Compound, Symmetry, Case, Theory, Remark, Result, measured
cubic perovskite potassium zinc fluoride, -, -, r2SCAN, -, net spin moment 0.0 μB/atom, -
delafossite copper indium oxide, -, -, r2SCAN, -, average volume per atom 14 Å³/atom, volume = 13.60 Å³/atom (diffraction)
"H/OH/SH-terminated Si(111) (θ = 1/3 each, ε = +2.8%)", -, -, PBEsol, counted from the hydrogen-terminated face, additional surface stress 0.191 N/m, -
"Si: silicon with 1 C and 1 Si added, in charge state +2, structure 22f941", -, -, r2SCAN, -, energy relative to the starting structure 0.04 eV, -
PrNiP, P63/mmc, element: Ni, r2SCAN, -, average Ni 2p3/2 screening shift -0.05 eV, -
TlNdTe4, P4/nbm, -, r2SCAN+rVV10, -, ΔHf -0.9 eV atom⁻¹, -
threefold-coordinated oxygen vacancy adjacent to La in polar HfO2 at Δμ(O) = −4 eV, -, -, "VASP (HSE06 single points, Freysoldt)", -, defect relaxation energy for the first captured electron 1.11 eV; optical detrapping energy of the first captured electron 3.20 eV; E_bind 1.77 eV, -
rhombohedral SrNi12B6, R-3m, -, r2SCAN, -, ΔHf -0.4 eV atom⁻¹, -
orthorhombic TmScPt, Pnma, -, r2SCAN, -, ΔHf -1.1 eV atom⁻¹, -
TlInAs4P10, Pnma, -, r2SCAN, -, net spin moment 0.0 μB/atom, -
trigonal RuVN, P3m1, -, r2SCAN+rVV10, -, density 8.74 g/cc; cohesive energy per atom 6.19 eV atom⁻¹; DOS(EF) 0.552 per eV per atom, -
orthorhombic Lu2Ru5B4, Fmmm, -, r2SCAN, -, density 10.16 g/cc; E_hull (compound itself excluded from the hull) 76 meV atom⁻¹; cohesive energy per atom 6.42 eV atom⁻¹; DOS(EF) 0.63 per eV per atom, -
In2AsP under +1% strain, -, -, "VASP (HSE06, coarse mesh)", -, spontaneous radiative recombination coefficient B 0.611 10⁻¹⁰ cm³/s; log10 of the direct electron-electron-hole Auger recombination coefficient -29.92 cm⁶/s; energy of the lowest X or L valley above the Γ valley 0.984 eV, -
monoclinic Mg5Ni3Si4, Pm, -, LDA, -, average volume per atom 15 Å³/atom, -
NC–Si–NH–Si–H surface dimer, -, -, r2SCAN ΔSCF with a full core hole, -, N 1s XPS peak shift -0.80 eV; left-atom Si 2p BE shift 1.33 eV, -
C-terminated 3C-SiC(111) surface functionalized with a 1:1:1 CN/F/P monolayer at a strain of −1%, -, -, PBEsol, counted from the hydrogen-terminated face, additional surface stress -4.35 N/m, -